DFT results

Compound & Space group & System & measured & Method & Result \\
\hline
cubic TiNb & No. 221 & - & - & DFT-LDA & density of states within about 0.2 eV of the Fermi energy 1.832 states/eV per atom; avg. Fermi velocity v$_F$ 4.062 10⁵ m/s \\
GaTe & R-3m & -1.5% uniaxial strain along [11-20] & - & rVV10 & density of states within about 0.2 eV of the Fermi energy 0.037 states/eV per atom; ΔE vs. the undeformed cell 1.266 meV/atom; σ$_{uniaxial}$ (tensile > 0) -0.875 GPa \\
Y3Cu2Ag & P4/mmm & - & - & r2SCAN+D3(BJ)+SOC & density of states within about 0.2 eV of the Fermi energy 0.544 states/eV per atom \\
cubic Fe$_7$Pt & No. 229 & on the lattice of Fe7Ni & - & HSE06 hybrid DFT & density of states within about 0.2 eV of the Fermi energy 0.448 states/eV per atom; DOS spin polarization near E$_F$ -56.07 %; largest single-site spin moment (m$_{max}$) 3.118 μ_B \\
orthorhombic Fe$_2$AlB$_2$ & No. 65 & - & ordered moment = 1.3 μB (for Fe, 8 K, neutron powder diffraction) & DFT (PBEsol) & density of states within about 0.2 eV of the Fermi energy 0.510 states/eV per atom; DOS spin polarization near E$_F$ -11.42 %; largest single-site spin moment (m$_{max}$) 1.187 μ_B \\
tetragonal ZrTi$_2$InB & No. 123 & - & - & r2SCAN meta-GGA & density of states within about 0.2 eV of the Fermi energy 0.659 states/eV per atom; direction-averaged ω$_p$ 3.157 eV; ħω_p,ab 3.091 eV; c-axis Drude plasma frequency 3.285 eV; directionally averaged resistivity–mean free path product 15.76 10⁻¹⁶ Ω m²; ρ$_{0λ}$ within the basal plane 15.87 10⁻¹⁶ Ω m² \\
MoSi2-type Au2Al & I4/mmm & +1% biaxial strain in the (110) plane & - & mBEEF & density of states within about 0.2 eV of the Fermi energy 0.227 states/eV per atom; avg. Fermi velocity v$_F$ 12.02 10⁵ m/s; ΔE vs. the undeformed cell 2.050 meV/atom; mean in-plane stress σ$_∥$ (positive = tensile) 1.987 GPa \\
orthorhombic Mo$_4$IrPt$_3$ & No. 38 & - & - & DFT-LDA & density of states within about 0.2 eV of the Fermi energy 0.630 states/eV per atom \\